At the PET-OMat-S (machine-learned potential) level, orthorhombic MgGa<sub>2</sub>Te<sub>4</sub> [Ama2, No. 40] shows a volume of 33.6 Å³ per atom.
At the rev-vdW-DF2 level, monoclinic HfTaTeSSe<sub>2</sub> [C2/m, No. 12] shows a volume of 24.2 Å³ per atom.
According to PET-OMAD-S (machine-learned potential), tetragonal CaC<sub>2</sub> [I4/mmm, No. 139] (pressurized to 4 GPa) has a volume of 14.5 Å³ per atom. Experiment gives CaC2 (P-1) at ambient pressure a volume of 16.32 Å³/atom (diffraction).
According to SevenNet-l3i5 (machine-learned potential), orthorhombic RhSn [Pnma, No. 62] (-1.2% biaxial strain parallel to (100)) (remark: doubtful: it relaxed to a cell whose proportions differ from the given one's by over 8%) has a volume of 18.9 Å³ per atom. In the lab, unstrained RhSn (P213) shows a volume of 16.92 Å³/atom (diffraction).
According to SevenNet-0 (machine-learned potential), orthorhombic CdGa<sub>3</sub> [Cmmm, No. 65] (-2% [010] uniaxial strain) has a volume of 20.4 Å³ per atom.
At the GFN1-xTB (tight binding) level, 1T-NbS<sub>2</sub> (pressurized to 1.5 GPa) shows a volume of 15.0 Å³ per atom.
According to DFT (r2SCAN), monoclinic Na<sub>2</sub>SrCaMg<sub>2</sub>Si<sub>2</sub>N<sub>6</sub> [C2, No. 5] has a volume of 12.6 Å³ per atom.
According to DFT (r2SCAN), orthorhombic BaTl<sub>2</sub>O<sub>4</sub> [Cmcm, No. 63] (+0.5% [001] uniaxial strain) has a volume of 15.8 Å³ per atom.
At the DFT (r2SCAN) level, monoclinic Hf<sub>3</sub>TiRh<sub>4</sub>As<sub>4</sub> [Pm, No. 6] shows a volume of 15.9 Å³ per atom.
At the DFT (r2SCAN) level, tetragonal PbSiGe<sub>6</sub> [I-4, No. 82] (-2.25% biaxial strain parallel to (110)) shows a volume of 23.5 Å³ per atom.
According to r²SCAN+D3(BJ), CH4N2S [P21212] (at 0.5 GPa) has a volume of 10.2 Å³ per atom.
According to rMS-RPBEl, CaNiO2 [P4/mmm] has a volume of 11.8 Å³ per atom.
According to DFT (PBEsol), BaRhSi [P213] (-3% biaxial strain in the (110) plane) has a volume of 23.2 Å³ per atom.
At the DFT (PBEsol) level, monoclinic Ru<sub>2</sub>CuAl<sub>6</sub> [C2/m, No. 12] (-1.2% [100] uniaxial strain) shows a volume of 13.8 Å³ per atom.
According to DFT (PBEsol), rhombohedral Ga<sub>4</sub>Al<sub>2</sub>PSb<sub>5</sub> [R3, No. 146] (-4.5% biaxial strain parallel to (10-10)) has a volume of 25.7 Å³ per atom.
At the DFT (r2SCAN) level, tetragonal Hf<sub>4</sub>Nb<sub>4</sub>Mo [I4/mmm, No. 139] (+2.4% [100] uniaxial strain) shows a volume of 19.6 Å³ per atom.